First-principles data

Crystal	Symmetry	System	expt.	Theory	Remark	Result
O7 P2 V1	C2/c	-	-	r2SCANh	doubtful	theoretical largest eigenvalue gap in the neighborhood of the Fermi level 3.299 eV
Cd3 La1 Mg2	Amm2	-	-	BLYP	doubtful: it includes the strain energy of another functional's geometry	ΔH_f -0.19 eV per atom
Al1 Ir4	I4/m	(101) face, 9.7 Å slab	-	HSE	doubtful: it includes the strain energy of another functional's geometry	γ_surf 3.05 J/m2
Mn2Te3	P63/mcm	(10-11) surface, 6.1 Å film	-	HSE	-	highest spin moment of any atom 4.219 μ_B
Ca2Zn3Al	P63/mmc	-	-	r2SCAN+D4	-	cell volume per atom 19.6 Å^3/atom
As1 Cd1 In1 S1	R3m	-	-	r2SCAN+SOC	-	electron effective mass m* 0.05 m_e
Ge1 Pt9 Ti2	P4/mmm	neutral O in an interstitial position, supercell size: 24 atoms, reference: pure elements	-	HSE	doubtful: it includes the strain energy of another functional's geometry	formation enthalpy 5.11 eV
Al1 Bi4 Cd4 Ga3 Te4	R3m	-	-	BEEF-vdW	doubtful: it includes the strain energy of another functional's geometry	ΔH_f -0.18 eV per atom
Be1 Br3 Cs1	Cmc2₁	(010) face, 14.2 Å slab	-	r²SCAN	doubtful: the cells may differ in a second way, such as a distortion that only some of them made, so their differences needn't come from the stated change	valence band maximum below the vacuum level 6.67 eV
Mo1 Nb2 Zn1	P4/mmm	(110) face, 6.9 Å slab	-	r²SCAN	-	work function φ 4.63 eV
Al1 Ba1 Cu2	-	film with its surfaces parallel to the (112̄0) planes, film thickness ~13 Å, plane indexed on the ordered lattice	-	GGA-PBEsol	doubtful	N(E) within ~0.2 eV of E_F 0.765 states/eV per atom
Ga4AsSb3	Cm	-	GaAs0.25Sb0.75 (alloy, F-43m): band gap 0.68 eV (polycrystal, 300 K, optical)	evGW0@r2SCAN	-	theoretical largest eigenvalue gap in the neighborhood of the Fermi level 0.705 eV; theoretical gap between the highest occupied and lowest unoccupied levels 0.705 eV
B11 TiAg	P4/nmm	-	a = 2.903 Å	r²SCAN	-	unit cell dimension a 2.898 Å; length of lattice vector c 8.158 Å
Sb1 Si1 Te2 Y4	P2/m	P substitutional on Te (site 2 of 2), 25% P-doped	-	MGGAC	-	N(E) within ~0.4 eV of E_F 0.175 states/eV per atom
Ga2O3	P63/mmc	neutral F interstitial, 40-atom cell	-	GGA-PBEsol	-	net magnetic moment of the simulation cell (spin only) 0.999 μ_B; highest spin moment of any atom 0.444 μ_B
GaBSi4P2	I-4	-	-	GGA-PBEsol	-	ΔH_f -0.06 eV per atom
Mg1 O3 Zn2	P3̄m1	neutral O vacancy (site 3 of 4), 48-atom supercell	-	r²SCAN	-	average outward displacement of the defect's nearest neighbors -0.069 Å; greatest distance moved by any host atom 0.072 Å
Ta4PtNi	P4/mcc	(101) surface, 7.8 Å film	-	BEEF-vdW	-	work function φ 4.53 eV
Cd4 Hg1 S4 Se1	Cm	(010) face, 4.2 Å slab	-	r2SCAN+rVV10	-	valence band maximum below the vacuum level 6.04 eV
Cr3 N1	P6₃22	(112̄0) face, 6.9 Å slab	-	HSE	doubtful: it includes the strain energy of another functional's geometry	γ_surf 2.75 J/m2
Ti2NbRu6Al3	P-3m1	(10-10) surface, 11.1 Å film	-	optB86b-vdW	-	N(E) within ~0.2 eV of E_F 0.471 states/eV per atom
Ge2 Rh2 U1	P4/nmm	(100) face, 8.3 Å slab	-	GGA-PBEsol	not the ground state	nearest-neighbor distance averaged over all atoms 2.525 Å; film thickness (nucleus to nucleus) 6.725 Å; shortest interatomic distance 2.416 Å
Cd4 Mg2 S3 Se3	P2/m	neutral F in an interstitial position, supercell size: 24 atoms, reference: pure elements	-	SevenNet-l3i5 (machine-learned potential)	-	formation enthalpy -2.08 eV
Au1 C1 Zr2	P6₃/mmc	Si substitutional on C, 1 in every 8 substituted	-	GGA-PBEsol	-	N(E) within ~0.4 eV of E_F 0.669 states/eV per atom